Computed values

CdZn6Se7 (space group R3m, No. 160) by HSE06 -> calculated smallest direct gap 1.909 eV, hole mass (harmonic mean over directions) 0.449 m_e
KHSe (space group P21/m, No. 11) by HSE06 (remark: doubtful: it relaxed to a cell whose proportions differ from the given one's by over 8%) -> calculated smallest direct gap 3.680 eV, hole mass (harmonic mean over directions) 0.911 m_e, shear modulus (Hill average) 5.34 GPa, Young's modulus (Hill average) 14.01 GPa, Poisson's ratio (Hill average) 0.313, longitudinal speed of sound in a polycrystal 2.805 km/s
C8H10N2 (space group P21/c) by HSE06+D3(BJ) -> calculated smallest direct gap 7.847 eV, hole mass (harmonic mean over directions) 1.696 m_e
MoO3 (molybdic anhydride) (space group P63, No. 173) by PBEsol -> calculated smallest direct gap 2.361 eV; vs measured: MoO3 (orthorhombic alpha-MoO3, Pnma): smallest direct gap = 3.2 eV (nanostructure, diffuse reflectance spectroscopy)
C10H6Se2 (space group P-1, No. 2), under 0.5 GPa pressure by HSE06+D3 -> calculated smallest direct gap 3.131 eV
CdAuF5 (space group P-1, No. 2), biaxially strained by -0.75% in the (001) plane by HSE06 -> calculated smallest direct gap 4.561 eV
Cd6S2SeTe3 (space group Cm), -1% biaxial strain in the (001) plane by PBEsol -> calculated smallest direct gap 0.274 eV
Ag3NbSe2Te2 (space group Fmm2, No. 42), lattice fixed to that of K3NbSe2Te2 by HISS -> calculated smallest direct gap 2.216 eV, hole mass (harmonic mean over directions) 0.685 m_e
YAlCl6 (space group C2), -1% biaxial strain in the (001) plane by r2SCAN+D3(BJ) -> calculated smallest direct gap 5.096 eV
CaCO3 (calcium carbonate) (space group R32, No. 155) by RS-DDH -> calculated smallest direct gap 9.162 eV
α-TeO2 (space group P41212) by HSE06 -> calculated smallest direct gap 4.209 eV, median energy of the optical transitions 7.908 eV; vs measured: smallest direct gap = 3.79 eV (alpha-TeO2 (paratellurite), powder, diffuse reflectance spectroscopy)
Li5NBr2 (space group Immm, No. 71), biaxially strained by +1.5% in the (001) plane by PBEsol -> calculated smallest direct gap 2.275 eV
BaMoS4 (space group I41/a) by HSE06 -> calculated smallest direct gap 1.964 eV
BaGa2Al2O7 (space group R32) by PBEsol -> calculated smallest direct gap 2.773 eV
RbGaHf2O6 (space group P4/mmm, No. 123), under 7.5 GPa pressure by r²SCAN -> calculated smallest direct gap 2.343 eV
HfGeN2O (space group Cc, No. 9), biaxially strained by -1.5% in the (001) plane by HSE06 -> calculated smallest direct gap 4.868 eV, energy relative to the unstrained cell 4.608 meV/atom, mean in-plane stress, positive in tension -2.767 GPa
Ba6SSe3Te2 (space group C2/m, No. 12) by HSE06 -> calculated smallest direct gap 2.580 eV
SrMg2Ta2O8 (space group R3m, No. 160), lattice fixed to that of SrMg2V2O8 by optB88-vdW+U -> calculated smallest direct gap 3.628 eV
SnS2O8 (space group C2/m), at 2 GPa by GLLB-SC -> calculated smallest direct gap 5.673 eV
γ-tungstia, biaxially strained by +1% in the (010) plane by HSE06 -> calculated smallest direct gap 2.559 eV; vs measured: unstrained WO3 (P21/c): smallest direct gap = 3.5 eV (direct optical gap, photoelectrochemical)
KBe4As3 (space group P4/mmm, No. 123) by HSE06 -> calculated smallest direct gap 1.545 eV
MgIn2O4 (space group Cmce) by HSE06 -> calculated smallest direct gap 2.263 eV, hole mass (harmonic mean over directions) 0.855 m_e
SnSe (stannous selenide) (space group P63mc, No. 186) by HSE06 -> calculated smallest direct gap 0.829 eV; vs measured: SnSe (orthorhombic layered, Pnma): smallest direct gap = 1.06 eV (single crystal, 300 K, spectroscopic ellipsometry)
ordered RuSi0.75Ge0.25 (space group R3, No. 146), +2.4% [1-100] uniaxial strain by r2SCANh (remark: doubtful) -> calculated smallest direct gap 0.693 eV